Calculations on stishovite (SiO₂) (uniaxial strain ∥ [110]: -2%) with HSE06@PBE yield a calculated smallest direct gap of 7.713 eV. As measured, unstrained SiO2 (P42/mnm) has an optical gap of 8.75 eV (single crystal, 290 K, optical absorption threshold).
Calculations on chalcopyrite-type ZnSnP₂ with PET-OMAD-S (machine-learned potential) yield a volume of 22.3 Å³ per atom.
With PET-OMAD-S (machine-learned potential), we obtain for NaCl-type YSe a shear modulus (Hill average) of 24.12 GPa, a Young's modulus (Hill average) of 65.51 GPa, an elastic constant C11 of 201.4 GPa, an elastic constant C12 of 14.75 GPa, an elastic constant C44 of 4.93 GPa and a highest zone-centre vibration of the computed cell of 209.5 cm⁻¹.
With DFT (r2SCAN), we obtain for CuAl (No. 194) (at the lattice parameters of AgAl) a density of states within about 0.2 eV of the Fermi level of 0.350 states/eV per atom, a mean Fermi velocity of 7.835 10⁵ m/s, an elastic constant C11 of 46.71 GPa, an elastic constant C12 of 50.33 GPa, an elastic constant C13 of 13.62 GPa and an elastic constant C33 of 89.35 GPa.
Calculations on Li₃Cu (No. 221) with DFT (r2SCAN) yield a Poisson's ratio (Hill average) of 0.311, a longitudinal speed of sound in a polycrystal of 4.281 km/s, a transverse speed of sound in a polycrystal of 2.242 km/s and an elastic Debye temperature of 301.9 K.
With PET-OMAD-S (machine-learned potential), we obtain for LaOs₂Si₂ (No. 139) a bulk modulus of 138 GPa.
With DFT-PBEsol, we obtain for AgAuS (Cmcm) a bulk modulus of 40 GPa.
Calculations on YCu (No. 221) with DFT-PBEsol yield an elastic Debye temperature of 300.1 K. Experiment gives YCu (Pnma) a Debye temperature of 260 K (calorimetric, calorimetry 2-80 K).
Calculations on T2-MgAl₂C₂ (uniaxial strain ∥ [112̄0]: -1%) with DFT-PBE (remark: doubtful) yield a hole mass (harmonic mean over directions) of 0.618 m_e.
Calculations on AlB2-type NbB₂ (No. 191) (under uniaxial strain of +2% in the [112̄0] direction, other dimensions fixed) with PET-MAD-S 1.6 (machine-learned potential) yield a lowest optical phonon at the zone centre (negative if imaginary) of 374.9 cm⁻¹.
With DFT-PBEsol, we obtain for rutile IrO₂ (external pressure of 3 GPa) a volume of 10.4 Å³ per atom. In the lab, IrO2 (P42/mnm) at ambient pressure shows a volume of 10.68 Å³/atom (diffraction).
Calculations on SnSi3C4 (P-43m) with PET-OMAD-S (machine-learned potential) yield a volume of 11.6 Å³ per atom.